Task: estimate the PBE+D3(BJ) result for an isolated sheet of Bi<sub>2</sub>Se<sub>3</sub> (two layers, parallel, Se over a deeper Se).
Answer: binding energy per unit area between the two layers 0.395 J/m2

Q: What does r2SCAN give for an isolated sheet of GeSb<sub>2</sub>Se<sub>4</sub> (remark: doubtful)?
A: The electron affinity χ is 5.54 eV.

Q: What does rSCAN give for hexagonal Ta<sub>3</sub>Ti<sub>3</sub>BSi<sub>2</sub> (P-62m) (1 + 1 superlattice) (remark: doubtful)?
A: The density of states N(E) averaged over approximately E<sub>F</sub> ± 0.4 eV is 0.628 states/eV per atom.

Task: estimate the MACE-MPA-0 (machine-learned potential) result for Ti2Cr2CN3 (Cmm2) (2 + 2 superlattice).
Answer: Voigt–Reuss–Hill shear modulus 123.0 GPa, isotropic Young's modulus in the Voigt–Reuss–Hill (VRH) scheme 312.1 GPa, ν<sub>VRH</sub> 0.269, polycrystalline longitudinal elastic wave velocity v<sub>l</sub> 8.049 km s⁻¹, speed of sound (shear waves, polycrystal) 4.528 km s⁻¹ and θ<sub>D</sub>^el 727.1 K

Q: What does r²SCAN+D3(BJ) give for an isolated sheet of TiSe<sub>2</sub> (two layers, parallel, Se over Ti)?
A: The lattice parameter along the a axis is 3.536 angstrom, the average nearest-neighbor distance is 2.548 angstrom, the vertical height h between the lowest and highest atoms is 9.322 angstrom and the center-to-center interlayer distance is 6.268 angstrom.

Q: What does BLYP give for an isolated sheet of WSeTe (two layers, turned 180°, Te over a hollow) (remark: doubtful)?
A: The electron affinity χ is 4.31 eV.

Q: What does r2SCAN give for monoclinic Zr<sub>2</sub>GeSiO<sub>8</sub> (Pm)?
A: The directional harmonic mean hole mass ⟨1/m<sub>h</sub>*⟩⁻¹ is 1.835 m_0.

Task: estimate the PBEsol result for monoclinic MnCoAs<sub>4</sub> (P2/m).
Answer: atomic volume 15.0 A^3/atom

Task: estimate the PBE result for tetragonal CdMgZn<sub>2</sub>Se<sub>2</sub>S<sub>2</sub> (P-42m) (2 + 2 superlattice).
Answer: computed E<sub>gap</sub> 1.47 eV

Task: estimate the PET-OMat-S (machine-learned potential) result for Co3SiGe (P-6m2) (1 + 1 superlattice).
Answer: heat of formation -0.16 eV atom⁻¹

Task: estimate the PBE+SOC result for monoclinic Zr<sub>4</sub>S<sub>4</sub>SeTe<sub>3</sub> (Cm).
Answer: density of states N(E) averaged over approximately E<sub>F</sub> ± 0.4 eV 0.210 states/eV per atom

Task: estimate the PBEsol result for orthorhombic ordered In<sub>0.5</sub>Ga<sub>0.5</sub>Sb (C222).
Answer: atomic volume 24.7 A^3/atom

Q: What does r2SCAN give for tetragonal Li<sub>6</sub>O<sub>2</sub>BrCl (P4/mmm) (1 + 1 superlattice)?
A: The heat of formation is -1.98 eV atom⁻¹.

Q: What does LAK give for monoclinic CoCuAl<sub>2</sub> (P2<sub>1</sub>)?
A: The density of states N(E) averaged over approximately E<sub>F</sub> ± 0.4 eV is 0.314 states/eV per atom.

Q: What does r2SCAN give for orthorhombic HfVO<sub>4</sub> (Cmmm) (1 + 1 superlattice)?
A: The net spin moment is 0.17 μB per atom.

Task: estimate the LDA result for trigonal Cs<sub>4</sub>PdPtC<sub>4</sub> (P-3m1) (1 + 1 superlattice) (remark: doubtful).
Answer: directional harmonic mean hole mass ⟨1/m<sub>h</sub>*⟩⁻¹ 0.489 m_0

Task: estimate the PBE+D3(BJ) result for monoclinic ordered WSe<sub>1.75</sub>S<sub>0.25</sub> (Cm).
Answer: mean separation ⟨d⟩ between tungsten and its 6 closest neighbors 2.520 angstrom

Q: What does PBEsol give for orthorhombic RbLaHfZrO<sub>6</sub> (Amm2) (2 + 2 superlattice)?
A: The electron effective mass m* is 0.71 m_0.

Task: estimate the r2SCAN result for an isolated sheet of SnSe<sub>2</sub> (two layers, turned 180°, Se over Se).
Answer: valence band maximum below the vacuum level 6.31 eV

Task: estimate the PBEsol result for orthorhombic ordered Hf<sub>0.5</sub>Ti<sub>0.5</sub>B (Pmc2<sub>1</sub>).
Answer: atomic volume 11.6 A^3/atom

Q: What does r2SCAN give for an isolated sheet of PbSe (two layers, turned 180°, Pb over a hollow) (remark: doubtful)?
A: The valence band maximum below the vacuum level is 6.33 eV.

Task: estimate the r2SCAN result for zinc-blende GaP (F-43m).
Answer: lattice parameter along the a axis 5.451 angstrom, ρ 4.129 g cm⁻³, average nearest-neighbor distance 2.361 angstrom and mean separation ⟨d⟩ between phosphorus and its 4 closest neighbors 2.361 angstrom
When it is measured, a = 5.45 Å (diffraction) and the density is 4.1297 g/cm³ (single crystal, 300 K).

Q: What does GFN1-xTB (tight binding) give for monoclinic Ga<sub>2</sub>Al<sub>2</sub>AsP<sub>2</sub>Sb (Pm)?
A: The Voigt–Reuss–Hill shear modulus is 30.62 GPa, the isotropic Young's modulus in the Voigt–Reuss–Hill (VRH) scheme is 79.58 GPa, the highest phonon frequency at q = 0 for the cell used in the calculation is 406.4 cm-1, the ν<sub>VRH</sub> is 0.299, the empirical Vickers hardness estimate is 4.624 GPa and the polycrystalline longitudinal elastic wave velocity v<sub>l</sub> is 5.139 km s⁻¹.

Task: estimate the PBE result for Ta3Nb3As2P4 (Imm2) (1 + 1 superlattice).
Answer: mean separation ⟨d⟩ between tantalum and its 6 closest neighbors 2.573 angstrom